{"formula": "NaAgS", "sg": "Cmme", "xc": "SevenNet-0 (machine-learned potential)", "G_Hill [GPa]": 8.79, "Young's modulus E in the Hill approximation [GPa]": 23.89, "νH": 0.358, "polycrystalline P-wave velocity [km/s]": 3.310, "aggregate shear-wave velocity VS [km/s]": 1.556, "elastic Debye temperature θD [K]": 178.7}
{"formula": "SrMoPO2", "sg": "P4/mmm", "case": "at 8 GPa", "xc": "MS-B86bl", "DOS within ~0.2 eV of EF [states/eV per atom]": 0.299}
{"formula": "PtCu5Ti4 intermetallic", "sg": "P3m1", "xc": "PBEsol", "V/N [Å^3/atom]": 13.8}
{"formula": "chalcopyrite copper aluminum ditelluride", "case": "-1.5% [001] uniaxial strain", "xc": "PBEsol+D3", "electron effective mass [m0]": 0.10}
{"formula": "Ti4Mo3 intermetallic", "sg": "C2/m", "case": "+1.5% (100) biaxial strain", "xc": "r²SCAN", "longest Mo–X distance (X = first-shell neighbor) [Å]": 2.793, "perpendicular strain ε⊥ along the (100) normal [%]": -1.683}
{"formula": "B4P2BiSb", "sg": "P3m1", "xc": "r²SCAN", "V/N [Å^3/atom]": 15.4}
{"formula": "PtSeO4", "sg": "Cmcm", "case": "at a pressure of 5 GPa", "xc": "evGW@r2SCAN", "calculated bandgap energy [eV]": 1.84}
{"formula": "NiAgB2Cl8", "sg": "P-3m1", "xc": "r²SCAN", "remark": "doubtful: the average over energy may be far from the value at the Fermi level itself, and can even change the other way", "DOS within ~0.4 eV of EF [states/eV per atom]": 0.232}
{"formula": "VFe5", "sg": "Cmmm", "xc": "PBEsol+DMFT", "calculated bandgap energy [eV]": 0.00}
{"formula": "Sc9Al3SO2", "sg": "P-3m1", "xc": "r²SCAN", "V/N [Å^3/atom]": 18.2}
{"formula": "Mo2TaNbAs6", "sg": "Cm", "case": "at 6 GPa", "xc": "PBEsol", "DOS within ~0.2 eV of EF [states/eV per atom]": 0.428}
{"formula": "zinc aluminum selenide", "sg": "R-3m", "case": "+2% (0001) biaxial strain", "xc": "HSE06+D3", "perpendicular strain ε⊥ along the (0001) normal [%]": -1.026}
{"formula": "InGa4AlN6", "sg": "P3", "xc": "HSE06", "calculated bandgap energy [eV]": 3.02}
{"formula": "copper aluminum disulfide", "sg": "Pmn2_1", "observed": "CuAlS2 (I-42d): volume 18.57 Å³/atom (diffraction)", "xc": "SG4", "V/N [Å^3/atom]": 18.1}
{"formula": "TeAsI", "sg": "P2_1/m", "case": "+1.2% (100) biaxial strain", "xc": "HSE06+D3", "cell length a [Å]": 6.924, "length of lattice vector b [Å]": 4.080, "c [Å]": 7.129, "volumetric mass density [g/cm^3]": 5.435, "average nearest-neighbour interatomic distance [Å]": 2.798, "minimum first-shell distance around As [Å]": 2.683}
{"formula": "CaGeAs2", "sg": "I-42d", "case": "at 0.5 GPa", "xc": "r²SCAN", "V/N [Å^3/atom]": 25.4}
{"formula": "Li4Cu3 intermetallic", "sg": "I4/mmm", "xc": "PBEsol", "DOS within ~0.2 eV of EF [states/eV per atom]": 0.361}
{"formula": "rubidium potassium zinc telluride (RbKZnTe)", "sg": "F-43m", "xc": "r²SCAN", "incompressibility [GPa]": 15}
{"formula": "InAl7As7P", "sg": "Cm", "xc": "GLLB-SC", "remark": "doubtful", "electron effective mass [m0]": 0.34}
{"formula": "cesium silver copper bromide (Cs2AgCuBr6)", "sg": "I4/mmm", "case": "+2% (001) biaxial strain", "xc": "PBEsol", "ΔE vs. the undeformed cell [meV/atom]": 3.716, "average in-plane stress (tensile positive) [GPa]": 0.960}
{"formula": "titanium monoselenide", "sg": "Pnma", "case": "-3.6% (001) biaxial strain", "observed": "unstrained TiSe (Pnma): volume 17.56 Å³/atom (diffraction)", "xc": "PBEsol", "V/N [Å^3/atom]": 16.2}
{"formula": "ScInS3", "sg": "Cmc21", "xc": "TASK", "median photon energy of the optical transitions [eV]": 6.178}
{"formula": "ordered V3Te0.5Se0.5", "sg": "P3", "case": "at a pressure of 12 GPa", "xc": "r²SCAN", "V/N [Å^3/atom]": 13.1}
{"formula": "infinite-layer YNiO2", "sg": "P4/mmm", "xc": "HISS", "remark": "doubtful", "V/N [Å^3/atom]": 11.6}
{"formula": "ZrRhPdAg intermetallic", "sg": "Pmmm", "xc": "HSE06", "DOS within ~0.2 eV of EF [states/eV per atom]": 0.156, "mean Fermi velocity ⟨vF⟩ [10⁵ m/s]": 5.201}
{"formula": "LN-type zinc metastannate", "case": "+1.2% [1-100] uniaxial strain", "xc": "r²SCAN", "electron effective mass [m0]": 0.22}
{"formula": "FrAgSnCl2F4", "sg": "C2", "xc": "HSE06", "minimum first-shell distance around Cl [Å]": 2.444, "longest Cl–X distance (X = first-shell neighbor) [Å]": 2.637}
{"formula": "beta-MoSi2", "sg": "P6222", "case": "-1.5% uniaxial strain along [11-20]", "xc": "HSE06", "calculated Eg^dir [eV]": 1.121, "median photon energy of the optical transitions [eV]": 4.287, "ΔE vs. the undeformed cell [meV/atom]": 4.143, "tension-positive uniaxial stress [GPa]": -6.626}
{"formula": "La2CrAlO6", "sg": "P4/mmm", "xc": "PBEsol", "remark": "not the ground state", "elastic Debye temperature θD [K]": 636.9}
{"formula": "Y3ZrRh4", "sg": "P4/mmm", "xc": "MS-B86bl", "remark": "doubtful: the k-mesh, or the interpolation on it, may be too coarse", "DOS within ~0.2 eV of EF [states/eV per atom]": 0.499}
{"formula": "Sr2BiSbO6", "sg": "R-3", "xc": "r²SCAN", "lowest photon energy hν with α ≥ 10 μm⁻¹ [eV]": 3.413, "reflectance at 589 nm [%]": 14.92, "n(589 nm)": 2.259, "k at 589 nm": 0.000, "n(193 nm)": 2.053, "k at 193 nm": 0.867}
{"formula": "C2H6Br5SeTa", "sg": "Cmc21", "case": "+0.8% biaxial strain in the (100) plane", "xc": "r2SCAN+rVV10", "directional harmonic mean hole mass ⟨1/mh*⟩⁻¹ [m0]": 2.544, "ΔE vs. the undeformed cell [meV/atom]": 0.159, "average in-plane stress (tensile positive) [GPa]": 0.166}